{"compound": "Pt3PdGeSi3", "space_group": "Pm", "method": "rev-vdW-DF2", "remark": "doubtful: it includes the strain energy of another functional's geometry", "enthalpy of formation [eV atom⁻¹]": -0.54}
{"compound": "ZrNiSn", "space_group": "I-4m2", "system": "Al substituting for Sn, under -1% of biaxial strain in the (001) plane, 1 in 8", "method": "MACE-MPA-0 (machine-learned potential)", "ΔE_sub [eV]": 0.74}
{"compound": "In2O3", "space_group": "C2/m", "system": "(100) surface, 11.6 Å film", "method": "DFT-r2SCAN", "CBM depth below vacuum [eV]": 5.30, "experiment": "In2O3 (Ia-3): electron affinity 4.5 eV"}
{"compound": "AlCl3 (aluminium chloride)", "system": "two-dimensional crystal, under +1% of biaxial strain in its plane", "method": "HSE06@PBE", "theoretical largest energy gap near the Fermi level [eV]": 7.121, "theoretical gap between the highest occupied and lowest unoccupied levels [eV]": 7.121}
{"compound": "CrI3 (chromium triiodide)", "space_group": "P3_112", "system": "two-dimensional crystal, 2 layers", "method": "PBE+D3(BJ)", "valence band maximum below the vacuum level [eV]": 5.64}
{"compound": "WMoSe2S2", "space_group": "P3m1", "system": "Bi substituting for S (site 2 of 4), 1 in 12", "method": "PBEsol0", "remark": "doubtful", "theoretical largest energy gap near the Fermi level [eV]": 0.523, "experiment": "WMoSe2S2 (alloy, P63/mmc): optical gap 1.74 eV (nanostructure, UV-Vis absorbance)"}
{"compound": "rock-salt cadmium oxide", "system": "(001)-oriented surface, 9.4 Å film", "method": "DFT (LDA)", "specific surface energy [J m-2]": 0.85, "experiment": "CdO (Fm-3m): mean surface energy 0.5 J/m² (rough surface enthalpy from heat of dissolution of powder, heat of solution calorimetry)"}
{"compound": "CdAl2SnO6", "space_group": "P-3m1", "method": "r²SCAN+D3(BJ)", "lattice constant a [Å]": 3.155, "unit cell dimension c [Å]": 13.37}
{"compound": "ZnO (zinc oxide)", "space_group": "P4_2/mnm", "system": "V(O)^{0}, under +3% of biaxial strain in the (001) plane, 32-atom cell, O-rich", "method": "BLYP+D3(BJ)", "remark": "doubtful: it includes the strain energy of another functional's geometry", "defect formation energy [eV]": 4.52}
{"compound": "Cd6TeS3Se2", "space_group": "Cm", "method": "DFT-r2SCAN", "volume [Å³ per atom]": 28.0}
{"compound": "Ba2AlAs", "space_group": "Amm2", "method": "DFT-PBE", "remark": "without LO-TO splitting", "highest-frequency Γ mode without LO–TO splitting [cm^-1]": 232}
{"compound": "Hf2ZrTiN4Br4", "space_group": "Fmm2", "method": "MACE-MPA-0+D3(BJ) (machine-learned potential)", "enthalpy of formation [eV atom⁻¹]": -1.78}
{"compound": "Ti2SiGe", "space_group": "C2/m", "method": "PET-MAD-S 1.6 (machine-learned potential)", "volume [Å³ per atom]": 15.2}
{"compound": "hexagonal gallium nitride", "method": "PBE0@PBE", "theoretical E_gap [eV]": 3.86, "experiment": "band gap 3.39 eV (2H, direct)"}
{"compound": "CoNiSi4", "space_group": "R-3m", "system": "(11-20)-oriented surface, 9.4 Å film", "method": "DFT-r2SCAN", "work function Φ [eV]": 5.08}
{"compound": "W2MoSi6", "space_group": "Fmmm", "method": "MACE-MPA-0 (machine-learned potential)", "Voigt–Reuss–Hill shear modulus [GPa]": 192.5, "VRH-averaged elastic modulus E [GPa]": 472.3}